{"compound": "tetragonal Re₅V₄", "space_group": "I4/mmm, no. 139", "method": "PBEsol", "volume [Å³/atom]": 13.7}
{"compound": "tetragonal In₅RuSc", "space_group": "P4/mmm, no. 123", "method": "r2SCAN", "volume [Å³/atom]": 21.8}
{"compound": "monoclinic V₂WTaC₄", "space_group": "C2/m, no. 12", "method": "r2SCAN", "volume [Å³/atom]": 9.9}
{"compound": "monoclinic Sn₂Zn₂SiO₈", "space_group": "C2/m, no. 12", "method": "MACE-MPA-0 (machine-learned potential)", "volume [Å³/atom]": 13.2}
{"compound": "rhombohedral Hg₄Mg₃Se₂Te₅", "space_group": "R3m, no. 160", "system": "at 6 GPa", "method": "r2SCAN", "volume [Å³/atom]": 29.1}
{"compound": "4H-SnS₂", "system": "at 6 GPa", "method": "r2SCAN+D3(BJ)", "volume [Å³/atom]": 20.3}
{"compound": "rhombohedral RuLiS₃", "space_group": "R3̄, no. 148", "method": "vdW-DF3-opt2", "volume [Å³/atom]": 16.9}
{"compound": "elpasolite SmNaCs₂Cl₆", "system": "at 6 GPa", "method": "MACE-MPA-0 (machine-learned potential)", "volume [Å³/atom]": 27.4}
{"compound": "NbTaCr2C4", "space_group": "R-3m", "method": "PET-OMat-S (machine-learned potential)", "volume [Å³/atom]": 10.1}
{"compound": "ZrTiZnGa", "space_group": "I-4m2", "system": "-2.4% biaxial strain in the (001) plane", "method": "PBEsol", "volume [Å³/atom]": 16.2}
{"compound": "cubic Tl₃Lu", "space_group": "Pm3̄m, no. 221", "method": "SevenNet-l3i5 (machine-learned potential)", "volume [Å³/atom]": 27.0, "observed": "volume = 25.18 Å³/atom (diffraction)"}
{"compound": "cubic B₄SbAs₃", "space_group": "P4̄3m, no. 215", "method": "r2SCAN", "volume [Å³/atom]": 14.8}
{"compound": "rhombohedral B₅P₂AsSb₂", "space_group": "R3m, no. 160", "system": "ordered R3m structure with 25% unlike-atom pairs", "method": "r2SCAN", "volume [Å³/atom]": 14.6}
{"compound": "Ba2TiTaO6", "space_group": "Fm-3m", "system": "at 1.5 GPa", "method": "WC", "volume [Å³/atom]": 13.1}
{"compound": "tetragonal VNb₈", "space_group": "I4/mmm, no. 139", "method": "PET-MAD-S 1.6 (machine-learned potential)", "volume [Å³/atom]": 17.7}
{"compound": "rhombohedral CBrN", "space_group": "R3m, no. 160", "method": "r2SCAN+D3(BJ)", "volume [Å³/atom]": 21.7}
{"compound": "orthorhombic Mo₃VB₄", "space_group": "Cmc2₁, no. 36", "system": "ordered Cmc21 structure with 50% unlike-atom pairs", "method": "r2SCAN", "volume [Å³/atom]": 10.0}
{"compound": "Hf2O3", "space_group": "C2/m", "method": "HSE12", "volume [Å³/atom]": 12.9}
{"compound": "trigonal Ag₃NiBa₂Si₂", "space_group": "P3m1, no. 156", "method": "r2SCAN", "volume [Å³/atom]": 23.9}
{"compound": "rhombohedral Ni₂Fe₃", "space_group": "R3̄m, no. 166", "method": "EAM (force field)", "volume [Å³/atom]": 11.4}
{"compound": "VTaGe", "space_group": "I4/mmm", "method": "PBEsol", "volume [Å³/atom]": 15.9}
{"compound": "trigonal Zn₂BaP₂", "space_group": "P3̄m1, no. 164", "method": "vdW-DF-C09", "volume [Å³/atom]": 21.7, "observed": "Zn2BaP2 (I4/mmm): volume = 21.37 Å³/atom (diffraction)"}
{"compound": "monoclinic Sn₂Cu₂Ag₄SOTe₆", "space_group": "Cm, no. 8", "method": "MACE-MPA-0 (machine-learned potential)", "volume [Å³/atom]": 28.0}
{"compound": "orthorhombic Al₄RhRu₃", "space_group": "Cmmm, no. 65", "method": "PBEsol", "volume [Å³/atom]": 13.2}